DFT results

1. MnFe3C4 (manganese iron carbide) (space group Pmm2): GGA-PBEsol density of electronic states g(E) within roughly 0.2 eV on either side of the Fermi level 0.595 states/eV per atom
2. HfFeRhAl intermetallic (space group F-43m): DFT-LDA cell volume per atom 13.8 Å³/atom
3. InGa2 intermetallic (space group I4/mmm), +3% uniaxial strain parallel to [100]: HSEsol calculated band gap Eg 0.00 eV
4. Hf5ZrSe3 (hafnium zirconium selenide) (space group R3), lattice parameters set to Hf5ZrS3 values: MACE-MPA-0 (machine-learned potential) elastic stiffness constant C44 107.9 GPa, isotropic Poisson ratio (VRH) 0.348, longitudinal wave speed cL in a polycrystal 5.290 km s⁻¹, polycrystalline transverse sound velocity 2.551 km s⁻¹, elastic Debye temperature θD 318.5 K
5. Sc4RhAu2Ga intermetallic (space group R-3m): r²SCAN unit-cell edge length a 4.732 angstrom, c 23.07 angstrom, calculated density 8.312 g cm⁻³, mean NN distance 2.828 angstrom, shortest center-to-vertex distance in the Au coordination polyhedron 2.826 angstrom, distance from Au to its farthest first-shell neighbor 3.414 angstrom
6. Ca2CdPSb (space group Cmc2_1), +0.5% uniaxial strain parallel to [100]: GGA-PBEsol electron band mass 0.17 m0
7. lithium nitride (Li3N) (space group P6/mmm), +2% biaxial strain parallel to (0001): AM05 (remark: doubtful) static dielectric constant ε0 11.9 [expt.: unstrained Li3N (P6/mmm): static permittivity = 6 (along c, infrared reflectivity)]
8. Fe3NiSi4 (space group R3), at 5 GPa: GAM cell volume per atom 10.3 Å³/atom
9. β-tin selenide (space group Cmcm), P = 0.5 GPa: r²SCAN+rVV10 cell volume per atom 26.1 Å³/atom [expt.: SnSe (Fm-3m) at ambient pressure: volume = 27.27 Å³/atom (diffraction)]
10. YLuC3N6 (space group Cm), lattice parameters set to YScC3N6 values: r²SCAN mean NN distance 1.411 angstrom, average distance from the Lu site to its 7 nearest neighbors 2.350 angstrom
11. Ti5NbIr6 intermetallic (space group Immm): BEEF-vdW cell volume per atom 15.3 Å³/atom
12. Au4Ni3 intermetallic (space group Cm): optB88-vdW (remark: doubtful: it includes the strain energy of another functional's geometry) heat of formation 0.20 eV per atom